DFT results

In the lab, FeF2 (amorphous) shows a saturation moment per atom of 1.3 μB (film, approximate; saturated at high field, below 21 K, magnetization). Within WC, rutile-type FeF2 (remark: not the ground state) is found to have a magnetic moment of 1.3 μB per atom.
Experiment gives C (diamond, Fd-3m) a highest zone-centre phonon of 1332 cm⁻¹ (single crystal, T2g, Raman). Within GFN1-xTB (tight binding), rhombohedral graphite (C) [R-3m] (remark: without LO-TO splitting) is found to have a highest zone-center phonon of 1500 cm⁻¹.
Ga2AlPAs2 [P3m1] (-0.75% biaxial strain in the (11-20) plane) was studied in SCAN, where its electron effective mass equals 0.09 electron masses.
the Co-Cu compound Co2Cu [P-3m1] was studied in PBEsol, where its volume equals 11 Å³ per atom.
Mg10GeBi [C2] (+2.4% biaxial strain parallel to (001)) was studied in LDA, where its volume equals 22 Å³ per atom.
Measurements on unstrained HfSiO4 (amorphous) find a static permittivity of 11. Within PBEsol, HfSiO4 [Cmmm] (+4.5% shear deformation between [010] and [100]) is found to have a static dielectric constant of 22.
the potassium silver telluride K5AgTe3 [P-62m] was studied in LDA, where its volume equals 40 Å³ per atom.
When LuAuSn (F-43m) is measured, the volume is 23.58 Å³/atom (diffraction). half-Heusler LuAuSn was studied in r2SCAN, where its volume equals 24 Å³ per atom.
Fe3Ni2 [C2/m] (-2.25% uniaxial strain along [001]) was studied in PET-OMat-S (machine-learned potential), where its volume equals 11 Å³ per atom.
the indium scandium nitride In2ScN3 [Cmc21] was studied in PBE, where its electron effective mass equals 0.37 electron masses.
the molybdenum zirconium nitride MoZrN2 [P-6m2] (constrained to the HfZrN2 lattice) was studied in r2SCAN+SOC, where its density of states within about 0.2 eV of the Fermi level equals 0.675 states/eV per atom.
Within PBE, Ga2Al2N3As [P3m1] is found to have a volume of 14 Å³ per atom.
CoNiGeSi [Pm] was studied in PBEsol, where its density of states within about 0.2 eV of the Fermi level equals 0.339 states/eV per atom.
the zinc iron cobalt oxide ZnFeCoO4 [P4122] was studied in PBE+U, where its largest spin moment on one atom equals 4.290 μB.
Within PBEsol, Ga2NAs [P3m1] (on the lattice of Ga2NP) is found to have a bulk modulus of 131 GPa.
the Co-Cu compound CoCu3 [P4/mmm] was studied in LDA, where its magnetic moment equals 0.4 μB per atom.
Within PBE, the lanthanum scandium aluminum oxide La2ScAl3O9 [P-3m1] is found to have a hole mass (harmonic mean over directions) of 0.805 m_e.
Within r2SCAN, L12 TiNi3 [Pm-3m] is found to have a bulk modulus of 211 GPa.
Within MACE-MPA-0 (machine-learned potential), In5AlN5P [P3m1] is found to have a shear modulus (Hill average) of 35.57 GPa, a Young's modulus (Hill average) of 96.22 GPa, an elastic constant C11 of 158.4 GPa, an elastic constant C12 of 74.28 GPa, an elastic constant C13 of 79.90 GPa and an elastic constant C33 of 201.2 GPa.
Within r2SCAN, the barium hafnium titanium oxide Ba3HfTi2O9 [Pmm2] (+1.6% biaxial strain parallel to (001)) is found to have a mean in-plane stress, positive in tension of 5.157 GPa.
the tantalum germanide Ta5Ge3 [I4/mcm] (+1.5% biaxial strain parallel to (001)) was studied in PET-OMat-S (machine-learned potential), where its volume equals 17 Å³ per atom.
Within MACE-MPA-0 (machine-learned potential), W2TeO9 [P-3m1] is found to have a bulk modulus of 183 GPa.
KCeIrO4 [I4mm] was studied in SevenNet-l3i5 (machine-learned potential), where its volume equals 14 Å³ per atom.
the Ni-Fe compound NiFe [P4mm] (initially P4mm) was studied in MS2 (remark: doubtful: it includes the strain energy of another functional's geometry), where its formation energy equals 0.0 eV per atom.
Y2Sc5AlN8 [P4/mmm] was studied in PET-MAD-S 1.6 (machine-learned potential) (remark: without LO-TO splitting), where its highest zone-center phonon equals 645 cm⁻¹.
the Al-W-Mo compound AlWMo2 [P2/m] (+0.8% biaxial strain parallel to (100)) was studied in EAM (force field), where its energy relative to the unstrained cell equals 2.188 meV/atom and its mean in-plane stress, positive in tension equals 2.660 GPa.
Within PET-OMAD-S (machine-learned potential), the barium titanium tin oxide Ba3Ti2SnO9 [Cmmm] (at 10 GPa) is found to have a volume of 12 Å³ per atom.
Within PBE, a sheet of GaTe is found to have a lattice constant a of 4.175 Å, a lattice constant b of 23.84 Å, a mean distance to the nearest neighbour of 2.580 Å and a height between the outermost atoms of 5.452 Å.
the indium gallium aluminum oxide InGaAl2O6 [Cm] (+4.5% biaxial (100) strain at constant perpendicular cell length) was studied in PBEsol, where its electron effective mass equals 0.26 electron masses.
In experiments on BaTiO3 (P4mm), the band gap is 3.3 eV (n-type). tetragonal BaTiO3 [P4mm] was studied in B3LYP, where its calculated band gap equals 3.5 eV.
Mg2TlGa [F-43m] was studied in r2SCAN (remark: doubtful), where its mean Fermi velocity equals 10.36 10⁵ m/s.
Within AM05, γ-Mg2SiO4 is found to have an electron effective mass of 0.38 electron masses.